First-principles data

Compound, Space group, System, Method, Remark, Result, lab value
Be15Se17, "Cmm2, orthorhombic", -, r²SCAN+rVV10, -, mass density 4.31 g/cm3; formation energy with respect to competing phases 48 meV per atom; cohesion energy 4.09 eV/atom, -
Pd3Pt3SnSi2, "P-6, hexagonal", -, r2SCAN, -, calculated bandgap 0.00 eV, -
Zr3Sn2C2(0001), "R-3m, rhombohedral", -, r2SCAN, -, surface energy per unit area 0.71 J/m2, -
Ta3V4Sn3C5, "R3m, rhombohedral", compare: mixture, PBEsol, -, GGA-PBEsol bandgap E_g 0.00 eV, -
Ni2ZrSb, P63/mmc, -, r2SCAN, -, mass density 8.68 g/cm3; formation energy with respect to competing phases 30 meV per atom; cohesion energy 4.97 eV/atom; total density of states (TDOS) at E_F 0.71 per eV per atom, -
PmI3 (promethium triiodide), "P63/mmc, hexagonal", substitutional Zr on the Pm site (Zr_Pm), the study of a defect in HSE06 (on r²SCAN+rVV10's structures), 4f levels left out, HSE06-calculated depth ΔE of the deepest defect level from the closer of E_c and E_v 1.11 eV; HSE06 dopant donor ionization energy E_C − E_D 1.11 eV, -
BAs (boron monoarsenide), "R3m, rhombohedral", -, r²SCAN+rVV10, -, cell volume per atom 13.6 Å³ per atom, BAs (F-43m): volume 13.63 Å³/atom (diffraction)
TbIr3B2(30-31), "P6/mmm, hexagonal", -, r2SCAN, -, work function Φ 4.34 eV, -
Li3NbO4 (trilithium niobate), "I-42m, tetragonal", -, HSE06, -, calculated bandgap 6.98 eV, -
Ba3V2O7, I4/mmm, -, r²SCAN+U, -, mass density 6.17 g/cm3; formation energy with respect to competing phases 52 meV per atom, -
KTl7U2O10, "Pm, monoclinic", -, r2SCAN, -, cell volume per atom 19.7 Å³ per atom, -
Hf2VMoSi2, "P-4m2, tetragonal", -, r2SCAN, the magnetic order is undecided, net magnetic moment μ 0.00 μB per atom, -
BeIr2O4, "Pnma, orthorhombic", -, HSE06, -, calculated lowest direct bandgap 2.91 eV; mass density 11.01 g/cm3; formation energy with respect to competing phases 118 meV per atom, -
Au2InAl2Sn, P-4m2, -, the RPA on formation and cohesion (on r²SCAN's orbitals), -, cohesive energy E_coh from ACFDT-RPA 3.43 eV/atom, -
Y5GaSiS3(010), "Cm, monoclinic", -, r2SCAN, -, NH3 adsorption energy ΔE_ads in the molecular state from r2SCAN -0.99 eV, -
Sr8Ca8Y7Ru8O45(BO3), "P1, triclinic", -, r2SCAN, -, highest magnetic moment on any atom 1.60 μ_B; magnetic polarization J 0.00 T; min(E_non-FM) − E_FM -27 meV per magnetic atom, -